Simulation summary

As measured, ZrN (Fm-3m) has a plasma energy of 7.35 eV (film, 295 K, Drude-Lorentz fit to published optical spectra) and a plasma energy of 8.07 eV (film, 295 K, Drude-Lorentz fit to published optical spectra). rock-salt ZrN (-2.25% biaxial strain in (001), no Poisson relaxation) was studied in GGA-PBEsol, where its average DOS within approximately ±0.2 eV of the Fermi level equals 0.309 states/eV per atom, its mean Fermi speed equals 10.66 10⁵ m/s, its orientationally averaged unscreened plasma frequency equals 9.245 eV, its intraband plasma energy for polarisation parallel to the basal plane equals 9.324 eV, its Drude plasma energy ħω_p along the c axis equals 9.085 eV and its mean ρ_0 × λ over crystal directions equals 6.364 10⁻¹⁶ Ω m².
NiAs-type IrSn (P63/mmc, #194) (-0.8% (0001) biaxial strain) was studied in optB88-vdW, where its average DOS within approximately ±0.2 eV of the Fermi level equals 0.423 states/eV per atom, its mean Fermi speed equals 7.457 10⁵ m/s, its elastic strain energy equals 1.522 meV per atom and its mean biaxial stress (tension positive) equals -1.604 GPa.
hexagonal WC (P-6m2) was studied in PBE+SOC, where its average DOS within approximately ±0.2 eV of the Fermi level equals 0.151 states/eV per atom and its mean Fermi speed equals 4.670 10⁵ m/s.
Within GGA-PBE, hcp Lu (ε_[0001] = +1%, uniaxial) is found to have an average DOS within approximately ±0.2 eV of the Fermi level of 1.742 states/eV per atom, a mean Fermi speed of 2.962 10⁵ m/s, an elastic strain energy of 0.904 meV per atom and a uniaxial stress (+ tensile, − compressive) of 0.824 GPa.
TaMo2CN2 (P3m1, #156) (in the unit cell of TaNb2CN2) was studied in GGA-PBEsol, where its average DOS within approximately ±0.2 eV of the Fermi level equals 0.338 states/eV per atom, its orientationally averaged unscreened plasma frequency equals 3.768 eV, its intraband plasma energy for polarisation parallel to the basal plane equals 4.174 eV, its Drude plasma energy ħω_p along the c axis equals 2.786 eV, its mean ρ_0 × λ over crystal directions equals 14.88 10⁻¹⁶ Ω m² and its ab-plane ρ × λ equals 12.56 10⁻¹⁶ Ω m².
monteponite (CdO) (-0.75% (111) biaxial strain) was studied in GGA-PBE (remark: doubtful), where its average DOS within approximately ±0.2 eV of the Fermi level equals 0.038 states/eV per atom.
Within GGA-PBEsol, Cu3Au-type PtCu3 (remark: doubtful) is found to have an average DOS within approximately ±0.2 eV of the Fermi level of 0.478 states/eV per atom and a mean Fermi speed of 5.060 10⁵ m/s.
Within GGA-PBE, beta-CoAl (ε_[110] = +2.25%, uniaxial) is found to have an average DOS within approximately ±0.2 eV of the Fermi level of 0.420 states/eV per atom, an orientationally averaged unscreened plasma frequency of 3.950 eV, a mean ρ_0 × λ over crystal directions of 17.45 10⁻¹⁶ Ω m², an elastic strain energy of 5.596 meV per atom and a uniaxial stress (+ tensile, − compressive) of 6.717 GPa.
Within r2SCAN meta-GGA, RuRhAgCu (F-43m, #216) (in the unit cell of RuRhAgAl) is found to have an average DOS within approximately ±0.2 eV of the Fermi level of 0.816 states/eV per atom, a mean Fermi speed of 3.701 10⁵ m/s, an electron spin polarization in an energy window around E_F of -52.05 % and a maximum atom-resolved spin moment of 1.955 μ_B.
Within r2SCAN meta-GGA, HfMoC2 (P-4m2, #115) is found to have an average DOS within approximately ±0.2 eV of the Fermi level of 0.463 states/eV per atom and a mean Fermi speed of 4.214 10⁵ m/s.
Within r2SCAN meta-GGA, LaAuGe (P63mc, #186) (remark: doubtful) is found to have an average DOS within approximately ±0.2 eV of the Fermi level of 0.204 states/eV per atom.
Within r2SCAN meta-GGA, VTiC (R3m, #160) (in the unit cell of ZrTiC) is found to have an average DOS within approximately ±0.2 eV of the Fermi level of 1.076 states/eV per atom, a mean Fermi speed of 2.337 10⁵ m/s, an orientationally averaged unscreened plasma frequency of 3.748 eV, an intraband plasma energy for polarisation parallel to the basal plane of 3.769 eV, a Drude plasma energy ħω_p along the c axis of 3.703 eV and a mean ρ_0 × λ over crystal directions of 9.594 10⁻¹⁶ Ω m².